Simulation summary

Within r2SCAN, the (0001) face of trigonal H3Mo2Re2 (P3m1, no. 156) is found to have a specific surface energy of 0.66 J m⁻².
Within r2SCAN, ThGaSi (P-6m2) is found to have a volume of 21.4 Å3/atom.
Ca3O2 (P21/m) was studied in r2SCAN, where its net spin moment equals 0.00 μB per atom.
tetragonal CMn2V2 (P4/nmm, no. 129) was studied in r2SCAN, where its ΔHf equals -0.33 eV/atom.
CoGaGeO5 (Cc) was studied in r²SCAN+U, where its theoretical energy gap equals 1.83 eV.
orthorhombic Au3MoP2 (Cmc2_1, no. 36) was studied in r²SCAN+rVV10, where its net spin moment equals 0.00 μB per atom.
tetragonal La2NbO4 (I-42m, no. 121) was studied in r2SCAN, where its theoretical smallest direct gap equals 0.23 eV.
Within AMSET in r²SCAN with spin-orbit coupling, orthorhombic SnSr2 (Pnma, no. 62) (temperature: 300, carriers: electrons, doping: 19) is found to have an electron mobility at room temperature (AMSET) of 143 cm²/Vs, an AMSET-predicted Seebeck coefficient α at room temperature for 10¹⁹ cm⁻³ electron doping of -171 μV K⁻¹ and a (S²σ)_max (n-type, T = 300 K, AMSET) of 14.3 μW/(cm K²).
trigonal N2OTa2 (P31m, no. 157) was studied in r2SCAN, where its mass per unit volume equals 11.81 g/cc, its signed distance to the hull of all other phases (positive above) equals 92 meV atom⁻¹ and its energy of cohesion equals 7.43 eV/atom.
orthorhombic IrMnO6Ti (Pna2_1, no. 33) was studied in r²SCAN+U, where its ΔHf equals -1.99 eV/atom.
Within HSE06, monoclinic Al2B6H3LiO16Si (Cm, no. 8) is found to have a theoretical energy gap of 7.73 eV.
Within r2SCAN, cubic CaNi4O8 (F-43m, no. 216) (spin-unpolarized) is found to have a ΔHf of -1.21 eV/atom.
Within r²SCAN+rVV10, the (110) face of tetragonal AlNO4 (I-4, no. 82) is found to have a VBM depth below vacuum of 8.94 eV.
Within r2SCAN, ScCr2Zn (Pmma) is found to have a ΔHf of -0.10 eV/atom.
Within r2SCAN, tetragonal Pd5Sc4Sr (P4/mmm, no. 123) is found to have a shear elastic modulus of 36 GPa and an E of 96 GPa.
trigonal Ca2H8RuSr (P-3m1, no. 164) was studied in r2SCAN, where its shear elastic modulus equals 30 GPa and its E equals 71 GPa.
Within r2SCAN, Ca2Ag2SiO5 (C2) (no spin) is found to have a volume of 15.4 Å3/atom.
rhombohedral B6ClCo2F2NO12 (R3, no. 146) was studied in r²SCAN+U+rVV10, where its incompressibility equals 72 GPa.
Measurements on CuO (C2/c) find a volume of 10.13 Å³/atom (diffraction). orthorhombic CuO (Pbam, no. 55) was studied in r²SCAN+U, where its volume equals 10.4 Å3/atom.
rhombohedral Ru2SiTi2 (R3m, no. 160) was studied in r2SCAN, where its highest magnetic moment on any atom equals 1.03 Bohr magnetons, its spontaneous magnetization equals 0.17 T, its unsigned degree of spin polarisation at EF equals 100 % and its energetic preference for ferromagnetism over the lowest-lying alternative ordering equals 14 meV per magnetic atom.
trigonal Ir3Mn2Zr (P-3m1, no. 164) was studied in r2SCAN, where its energy lowering from the most stable collinear to a spiral spin structure equals 0.0 meV per magnetic atom, its magnitude of the spin-spiral wave vector q equals 0 ° per nm and its angular deviation δθ from collinearity for the nearest twisted spin pair in the magnetic spiral equals 0.00 degrees.
Within r²SCAN+U, SrLa2MnO6 (P63/mmc) is found to have a mass per unit volume of 5.23 g/cc and a signed distance to the hull of all other phases (positive above) of 264 meV atom⁻¹.
monoclinic BiCoGeO5 (P2_1/c, no. 14) was studied in r²SCAN+U+rVV10, where its volume equals 11.8 Å3/atom.
orthorhombic NiO5SrY2 (Immm, no. 71) was studied in PET-OMat, harmonic, on a structure that the potential relaxed and DFT didn't, where its frequency of the softest zone-centre optic mode with a machine-learning interatomic potential (negative when imaginary) equals -62 cm⁻¹, its highest Γ-point phonon frequency without LO-TO splitting (machine-learning potential) equals 794 cm⁻¹, its lowest cell-doubling zone-boundary phonon frequency (MLIP, imaginary modes shown as negative) equals -138 cm⁻¹, its largest imaginary phonon frequency from a machine-learning potential (given as negative, 0 if none) equals -138 cm⁻¹ and its maximum phonon frequency (machine-learning potential) equals 798 cm⁻¹.
Within r²SCAN+rVV10, orthorhombic Cu2Ge2Te3 (Imm2, no. 44) is found to have a mass per unit volume of 6.01 g/cc, a signed distance to the hull of all other phases (positive above) of 36 meV atom⁻¹, an energy of cohesion of 3.47 eV/atom and a DOS at the Fermi level of 0.14 per eV per atom.
Within HSE06, BeMnAl2O6 (Pnma) is found to have a volume of 8.4 Å3/atom.
Within GW (G₀W₀@r²SCAN), BaS3O9 (P2/c) is found to have a theoretical energy gap of 7.12 eV.
Within r²SCAN+rVV10, monoclinic BiCsSe2 (C2/c, no. 15) is found to have an incompressibility of 14 GPa.
Within r2SCAN, Cu4TaO4 (P1) is found to have a ΔHf of -1.41 eV/atom.
monoclinic O6RuVY (P2_1/c, no. 14) was studied in r2SCAN, where its ΔHf equals -2.47 eV/atom.
tetragonal Hf2O3 (P4_2/nmc, no. 137) was studied in r2SCAN, where its mass per unit volume equals 12.25 g/cc, its signed distance to the hull of all other phases (positive above) equals 110 meV atom⁻¹, its energy of cohesion equals 7.57 eV/atom and its DOS at the Fermi level equals 0.16 per eV per atom.
The (010) face of orthorhombic F3Mo2N (Amm2, no. 38) was studied in r²SCAN+U, where its specific surface energy equals 0.31 J m⁻².